DFT results

PET-MAD-S 1.6+D3(BJ) (machine-learned potential) run on FeSi-type RuSi in P213 finished: softest optical mode frequency at q = 0 (negative if unstable) = 135.2 cm-1
PBEsol run on CdB2HfO6 in R-3, #148, P = 4.5 GPa finished: relative change in volume ΔV/V0 = -3.036 %
PET-OMat-S (machine-learned potential) run on Ge2Si3C3Sn2 in R3m finished: Voigt–Reuss–Hill shear modulus = 59.40 GPa, isotropic Young's modulus in the Voigt–Reuss–Hill (VRH) scheme = 148.6 GPa, c11 = 174.8 GPa, c12 = 56.82 GPa, c13 = 50.33 GPa, c33 = 234.7 GPa
PET-OMat-S (machine-learned potential) run on Sn4GeSi7 in Cm, #8 finished: mean atomic volume = 25.4 A^3/atom
PBE+D3(BJ) run on HfCl4 in P2/c, -0.5% uniaxial strain along [001] finished: longest Cl–X distance (X = first-shell neighbor) = 2.648 Å, avg. transverse strain εT = 0.136 %
PBE run on MgLiSn in F-43m, #216 finished: density of states within about 0.2 eV of the Fermi energy = 0.424 states/eV per atom, Fermi-surface average of vF = 8.418 10⁵ m/s
rVV10 run on YAlN2 in P4/mmm (remark: without LO-TO splitting) finished: top zone-centre optical mode = 587 cm-1
PBE run on MoMn3O8 in P2/m, #10 finished: net magnetic moment μ = 0.28 μB per atom
r2SCAN run on Cs2SnBr3I3 in R3m, #160, ε_biax = -2% in the (11-20) plane finished: ε⊥ (normal to the (11-20) plane) = 1.509 %
PBE run on Sr2HfTiO6 in Pmm2 finished: CBM effective mass = 1.64 m0
HSE06@PBE run on Lu2CaS4 in Fd-3m, #227 finished: calculated minimum direct band gap = 3.714 eV
PET-OMat-S (machine-learned potential) run on MgRuSn4 in I4/mcm, +1.2% biaxial strain in the (001) plane finished: energy relative to the unstrained structure = 2.997 meV/atom, average in-plane stress (tensile positive) = 1.769 GPa
PBEsol run on PdNiGe in P3m1, +1.6% biaxial strain in the (0001) plane (remark: doubtful: it relaxed to a cell whose proportions differ from the given one's by over 8%) finished: mean atomic volume = 13.3 A^3/atom
LDA run on zinc-blende Sn0.5Ge0.5 (remark: without LO-TO splitting) finished: top zone-centre optical mode = 239 cm-1
r²SCAN+rVV10 run on MoWS3Se in Pm finished: mean atomic volume = 18.7 A^3/atom
PBE run on InGaS3 in R3c, #161, ε_biax = +0.8% in the (0001) plane finished: energy relative to the unstrained structure = 1.205 meV/atom, average in-plane stress (tensile positive) = 1.244 GPa
PBEsol run on SnHf3O8 in P3m1, -1% biaxial strain in the (10-10) plane finished: mean atomic volume = 29.4 A^3/atom
PBEsol run on Pb2ZrTiO6 in Pmm2, at 15 GPa finished: calculated minimum direct band gap = 2.262 eV
GFN1-xTB (tight binding) run on SnGe2 in P-6m2, #187, ε_biax = -1% in the (0001) plane finished: mean atomic volume = 26.7 A^3/atom
LDA run on ordered Hf0.5Zr0.5O2 in I41/a, #88 (remark: doubtful: it includes the strain energy of another functional's geometry) finished: energy relative to the C2/m phase = -43.81 meV/atom
rSCAN run on ordered Ge0.125Si0.875C in R3m, #160 (remark: doubtful: it includes the strain energy of another functional's geometry) finished: ΔHf = -0.26 eV per atom
PBEsol run on V4ZnPbC2 in P-6m2, #187 (remark: doubtful: it includes the strain energy of another functional's geometry) finished: ΔHf = -0.28 eV per atom
HSE06@PBE run on Al3As2Sb in Imm2, +2% biaxial strain in the (001) plane, other dimensions held finished: calculated band gap = 1.71 eV
PBEsol run on NbReGe2Si2 in Cm, #8, ε_biax = -1% in the (001) plane finished: density of states within about 0.2 eV of the Fermi energy = 0.236 states/eV per atom, energy relative to the unstrained structure = 4.005 meV/atom, average in-plane stress (tensile positive) = -4.380 GPa
LDA+U run on brucite-type H2NiO2, P = 1 GPa finished: mean atomic volume = 7.0 A^3/atom; vs lab value: H2NiO2 (P-3m1) at ambient pressure: volume = 7.80 Å³/atom (293 K, diffraction)
PBE+D3 run on monoclinic InSe in C2/m, +2.25% biaxial strain in the (010) plane (remark: doubtful: it relaxed to a cell whose proportions differ from the given one's by over 8%) finished: mean atomic volume = 28.9 A^3/atom
PBE run on TaNb5N6 in Cm, #8, +3% equibiaxial strain in (001), other strain components zero finished: mean distance to the closest neighbouring atom = 2.225 Å, d_min(Ta–first shell) = 2.203 Å, longest Ta–X distance (X = first-shell neighbor) = 2.268 Å
Stillinger-Weber (force field) run on Zn5S3Se2 in Cm, +2% uniaxial strain along [001] finished: energy relative to the unstrained structure = 2.536 meV/atom, σ (uniaxial, tension positive) = 1.939 GPa
PBE run on defect chalcopyrite HgGa2Se4 in I-4, -1.5% uniaxial strain along [001] finished: calculated minimum direct band gap = 1.065 eV; vs lab value: unstrained HgGa2Se4 (thiogallate, I-4): smallest direct gap = 1.95 eV (300 K, optical)
r2SCAN run on SnPbHf2O6 in Amm2, #38, +2% equibiaxial strain in (010), other strain components zero finished: calculated band gap = 2.75 eV
rev-vdW-DF2 run on GeZnSeTe in P-6m2, #187 finished: ΔHf = -0.05 eV per atom
PET-MAD-S 1.6 (machine-learned potential) run on NbWCO in Pmma, #51 finished: softest optical mode frequency at q = 0 (negative if unstable) = -215.9 cm-1